Calculated properties

Calculations on Y2Zn2Ga3 [Cmcm] with r²SCAN yield a formation energy of -0.64 eV/atom.

Calculations on Ag2Se4SiZn [#31] with HSE06 yield a volume of 24.4 Å³/atom.

Calculations on the (111) facet of Ca5Pt2 [#15] (slab: large) with RPBE yield an adsorption energy of CH3 by RPBE of 0.29 eV.

In the lab, Ca2InN (Cmcm) shows a band gap of 0 eV (a metal, no gap). Calculations on Ca2InN [#63] with r²SCAN yield a calculated band gap of 0.00 eV.